Calculated properties

With PBEsol, we obtain for SrSnTi$_{2}$O$_{6}$ [R3] (on the lattice of SrSnHf2O6) a θ$_{D}$^el of 296.7 K.

Calculations on PbZrSi$_{2}$O$_{7}$ [C2] with GW (G0W0@HSE06) yield a theoretical E$_{g}$ of 5.88 eV.

With WC, we obtain for MoNi$_{5}$Si$_{6}$ [P4mm] a formation energy of -0.47 eV/atom.

Calculations on Ca$_{2}$Ir$_{4}$InGe$_{3}$ [P$\bar{4}$m2] (-3.6% uniaxial strain along [001]) with PBEsol yield a theoretical E$_{g}$ of 0.00 eV.

Calculations on Ni$_{3}$AuSn$_{2}$ [P6/mmm] (P6/mmm order with 33% unlike pairs) with HSE06 (remark: doubtful: it includes the strain energy of another functional's geometry) yield a formation energy of -0.14 eV/atom.

With revM06, we obtain for P$_{2}$O$_{5}$ [P6$_{3}$/mmc] a theoretical E$_{g}$ of 5.20 eV. In experiments on P2O5 (amorphous), the optical gap is 8.6 eV (UV absorption edge).

With PBEsol, we obtain for Mg$_{3}$Y$_{2}$Lu$_{2}$Co$_{2}$ [Pm] a mean atomic volume of 22.3 Å³/atom.

Calculations on Ni3Pd2Cu [P-3m1] (at 3 GPa) with mBEEF yield a magnetic moment per atom of 0.58 Bohr magnetons per atom.

With PBEsol, we obtain for PbCdSe2 [P4/mmm] a mean atomic volume of 23.1 Å³/atom.

With AM05, we obtain for Y3PSb2 [P-3m1] a lowest zone-centre optic mode frequency (negative when imaginary) of 94.22 cm⁻¹.

With HSE06, we obtain for TaVB$_{4}$ [Pmma] a formation energy of -0.73 eV/atom.

Calculations on KAlTe$_{2}$ [C2/c] with r²SCAN+D3(BJ) (remark: doubtful: it includes the strain energy of another functional's geometry) yield a formation energy of -0.92 eV/atom.

Calculations on C$_{14}$H$_{12}$CoN$_{2}$O$_{10}$ [P$\bar{1}$] (at 4 GPa) with HSE06 yield a theoretical E$_{g}$ of 2.48 eV.

With optB88-vdW, we obtain for SrTi$_{2}$HfO$_{6}$ [P4/mmm] (at 6 GPa) a density of states within about 0.2 eV of the Fermi energy of 0.466 states/eV per atom.

With PBEsol+DMFT, we obtain for MnCo$_{4}$Ge$_{6}$ [I$\bar{4}$2m] a largest paramagnetic-state d-shell local moment at long times of 3.953 μB and a largest instantaneous d-shell moment m$_{inst}$ of 4.040 μB.

Calculations on Al$_{2}$CS [R$\bar{3}$m] with optB88-vdW yield a density of states within about 0.2 eV of the Fermi energy of 0.052 states/eV per atom.

Calculations on Ni$_{7}$Ge$_{2}$Si$_{2}$ [P3m1] (at 9 GPa) with r2SCAN yield a density of states within about 0.4 eV of the Fermi energy of 0.471 states/eV per atom.

With PBEsol, we obtain for Na$_{2}$MnSnO$_{4}$ [P2/m] (spins alternating (100) planes) a largest on-site spin moment of 4.360 μB and a total energy relative to the ferromagnetically initialized calculation of -9.86 meV per Mn atom.

With PET-MAD-S 1.6 (machine-learned potential), we obtain for CdHg$_{5}$SSe$_{5}$ [P3m1] an elastic stiffness c44 of 12.53 GPa, a Poisson's ratio from the Hill-averaged bulk and shear moduli of 0.363, an aggregate compressional wave velocity V$_{P}$ of 3.037 km s⁻¹, a transverse elastic wave velocity in the polycrystal of 1.406 km s⁻¹ and a θ$_{D}$^el of 153.5 K.

With rMS-RPBEl, we obtain for ScPt$_{2}$Zn [P4/mmm] a density of states within about 0.2 eV of the Fermi energy of 0.268 states/eV per atom.

With HSE06, we obtain for Rh$_{3}$Ni$_{5}$ [I$\bar{4}$m2] a theoretical E$_{g}$ of 0.00 eV.

Calculations on TiRuAl$_{5}$ [P4/mmm] (-3% biaxial strain in the (001) plane, other dimensions held) with HSE06 yield a theoretical E$_{g}$ of 0.00 eV.

With SCAN, we obtain for purple plague (AuAl$_{2}$) [Fm$\bar{3}$m] (+1.5% shear strain between [001] and [110]) a theoretical E$_{g}$ of 0.00 eV. Measurements on unstrained AuAl2 (Fm-3m) find a band gap of 0 eV (a metal, no gap).

Calculations on CaMgMo$_{2}$N$_{6}$ [P1] (-1% biaxial strain in the (010) plane) with PBEsol (remark: doubtful: it relaxed to a cell whose proportions differ from the given one's by over 8%) yield a theoretical minimum vertical band gap of 0.299 eV.

Calculations on LuIBr [P21/m] with TM yield a density of states within about 0.2 eV of the Fermi energy of 0.652 states/eV per atom.

Calculations on MgCdTe2 [P-4m2] with LDA yield a conduction-band effective mass of 0.12 m0.

Calculations on Zr$_{6}$CrAs$_{2}$ [P$\bar{6}$2m] (at 15 GPa) with SevenNet-0 (machine-learned potential) yield a mean atomic volume of 18.1 Å³/atom.

Calculations on CdCu$_{3}$O$_{4}$ [R$\bar{3}$m] with r2SCAN yield a mean atomic volume of 10.2 Å³/atom.

With PBEsol, we obtain for Zr$_{2}$Ti$_{2}$Hg [Cmmm] a lowest zone-centre optic mode frequency (negative when imaginary) of 62.57 cm⁻¹.

Calculations on Mo2Nb2CN [P3m1] with r2SCAN yield a formation energy of -0.46 eV/atom.

With HSE06, we obtain for MgZnPt$_{6}$ [Fm$\bar{3}$m] (-0.8% biaxial strain in the (111) plane) a density of states within about 0.2 eV of the Fermi energy of 0.711 states/eV per atom, a ΔE vs. the undeformed cell of 2.389 meV per atom and a mean in-plane normal stress in the tension-positive convention of -3.385 GPa.

With r2SCAN, we obtain for BaSn [Cmcm] a mass per unit volume of 5.328 g/cm3, a mean nearest-neighbor separation of 3.319 Å, a lattice constant a of 5.366 Å, a b lattice parameter of 12.63 Å, a unit-cell parameter c of 4.709 Å and a minimum Sn–neighbor distance d$_{min}$ of 2.984 Å. Measurements on it find a = 5.31, b = 12.485, c = 4.65 Å (diffraction, on the paper's own axes).